Simulation summary

We ran LDA on LiLuCl4 (I41/a) and found that its E_form is -2.29 eV per atom. In experiments on Ag2GeS3 (Cmc21), the formation enthalpy is -198 kJ/mol (298 K, EMF). We ran SOGGA on Ag2GeS3 (Cc) (remark: doubtful: it includes the strain energy of another functional's geometry) and found that its E_form is -0.21 eV per atom. We ran r2SCAN on K2CP2 (I4/mmm) and found that its E_form is -0.17 eV per atom. We ran PBEsol on Li2Al2SiS6 (Cc) and found that its E_form is -1.12 eV per atom. We ran r²SCAN+rVV10 on Hf3Nb3Ru4Ir2 (P4/mmm) and found that its E_form is -0.54 eV per atom. We ran vdW-DF-cx on Ta2Ir5Mn (Amm2) (remark: doubtful: it includes the strain energy of another functional's geometry) and found that its E_form is -0.57 eV per atom. We ran PBEsol on CoAg3Ti3Al (C222) and found that its E_form is 0.02 eV per atom. When Hf5Ga3 (P63/mcm) is measured, the formation enthalpy is -363.2 kJ/mol (298 K, direct synthesis calorimetry). When Hf5Ga3 (P4/mmm) is calculated with PBEsol, the E_form is -0.35 eV per atom. When Co3Ru (P-6m2) is calculated with PET-OMat-S (machine-learned potential), the E_form is 0.11 eV per atom. We ran WC on YBiCu2Te4 (P2/m) (remark: doubtful: it includes the strain energy of another functional's geometry) and found that its E_form is -0.41 eV per atom. When K2PbBr4 (C2/m) is calculated with RPA@r²SCAN, the E_form is -1.65 eV per atom. When TaPt (Pm-3m) is calculated with mBEEF, the E_form is -0.34 eV per atom.